corundum-type O$_3$Ti$_2$ by HSE06+D3 => energy of formation -3.1 eV per atom [expt.: formation enthalpy = -367 kcal/mol (corundum)]
3C-CSi by BEEF-vdW => energy of formation -0.2 eV per atom [expt.: formation enthalpy = -65.3 kJ/mol (cubic, beta, 298.15 K)]
BaGa$_2$Ge$_2$O$_8$ [P2$_1$/c] by r2SCAN meta-GGA => energy of formation -2.2 eV per atom
lacunar spinel GaMo$_4$S$_8$ [F$\bar{4}$3m] by SCAN => energy of formation -0.9 eV per atom
chalcopyrite AgGaS$_2$ [I$\bar{4}$2d] by revPBE+D3 => energy of formation -0.5 eV per atom [expt.: formation enthalpy = -302.8 kJ/mol (298 K, EMF)]
NaCl-type CeS by SCAN => energy of formation -2.3 eV per atom [expt.: formation enthalpy = -459.4 kJ/mol (298 K)]
BaF$_4$Zn [Cmc2$_1$] by HSE06 hybrid DFT => energy of formation -3.3 eV per atom
Ga$_3$Nb$_5$ [I4/mcm] by MS2 => energy of formation -0.4 eV per atom [expt.: formation enthalpy = -212 kJ/mol (give or take 0.018, by direct synthesis calorimetry)]
Ga$_3$Ge$_2$O$_{10}$Pr$_3$S$_3$ [P$\bar{6}$2c] by revPBE+D3 => energy of formation -2.1 eV per atom
S$_3$Ti [P2$_1$/m] by revPBE => energy of formation -0.9 eV per atom
Cs$_2$Se$_8$Sn$_3$Zn [P2$_1$2$_1$2$_1$] by HSE06, corrected for spin-orbit coupling (remark: it relaxed far from the starting structure) => energy of formation -0.8 eV per atom
δ-Y2S3 [P21/m] by r2SCAN meta-GGA => energy of formation -2.4 eV per atom [expt.: formation enthalpy = -1180 kJ/mol (298 K)]
TmNi2B2C [I4/mmm] by vdW-DF2 => energy of formation -0.5 eV per atom
S$_4$Tm$_2$Zn [Pnma] by revPBE => energy of formation -1.7 eV per atom
hexagonal perovskite Ba$_5$Nb$_4$O$_{15}$ by r²SCANh => energy of formation -3.2 eV per atom
CsO$_6$ScSe$_2$ [Pnma] by rev-vdW-DF2 => energy of formation -1.9 eV per atom
seligmannite (AsCuPbS$_3$) by r²SCAN+D3 => energy of formation -0.4 eV per atom
Al$_2$Li$_3$ [R$\bar{3}$m] by vdW-DF-cx => energy of formation -0.2 eV per atom
tetragonal CsO$_2$ by RPBE => energy of formation -0.8 eV per atom [expt.: formation enthalpy = -286.2 kJ/mol (single crystal, 298 K)]
Rh$_3$Th$_7$ [P6$_3$mc] by revTPSS => energy of formation -0.5 eV per atom [expt.: formation enthalpy = -757.3 kJ/mol, or -0.7849 eV/atom (hexagonal, 298 K)]
AlSb [F$\bar{4}$3m] by PBE0 => energy of formation -0.3 eV per atom [expt.: formation enthalpy = -50.4 kJ/mol (298 K)]
CsHoTe$_3$Zn [Cmcm] by MS2 => energy of formation -1.1 eV per atom
olivine-type Al$_2$BeO$_4$ by DFT (PBEsol) => energy of formation -3.0 eV per atom [expt.: formation enthalpy = -2301 kJ/mol (298 K, Kubaschewski's thermochemical tables)]
melilite-type MgO$_7$Si$_2$Sr$_2$ by BEEF-vdW => energy of formation -3.0 eV per atom [expt.: formation enthalpy = -921.74 kcal/mol (298 K)]
brucite Mg(OH)2 [P-3m1] by HSEsol => energy of formation -1.9 eV per atom [expt.: formation enthalpy = -924.8 kJ/mol (298.15 K, assessed experimental reference value)]
CsCl-type AgMg by AM05 => energy of formation -0.2 eV per atom [expt.: formation enthalpy = -37 kJ/mol, or -0.19 eV/atom]
α-Si$_2$W by r2SCAN meta-GGA => energy of formation -0.3 eV per atom [expt.: formation enthalpy = -94.1 kJ/mol (298 K)]
Co$_2$SiTi [Fm$\bar{3}$m] by PET-OMat (a learned potential that was trained on PBE), at its own relaxed structure and not DFT's => energy of formation -0.7 eV per atom [expt.: formation enthalpy = -245.6 kJ/mol, or -0.6364 eV/atom (powder, 298 K, high-temperature direct synthesis calorimetry)]
In$_2$Te$_3$ [Imm2] by PET-MAD (a learned potential that was trained on r²SCAN), at its own relaxed structure and not DFT's => energy of formation -0.5 eV per atom [expt.: In2Te3 (β, F-43m): formation enthalpy = -199 kJ/mol]
Cl$_4$Se [C2/c] by MS2 => energy of formation -0.4 eV per atom [expt.: formation enthalpy = -188.3 kJ/mol (298 K)]
K2CuGa3Se6 [C2/c] by HSE06+D3 => energy of formation -1.0 eV per atom
IrS$_2$ [Pnma] by B3LYP => energy of formation -0.5 eV per atom [expt.: formation enthalpy = -33 kcal/mol (298 K)]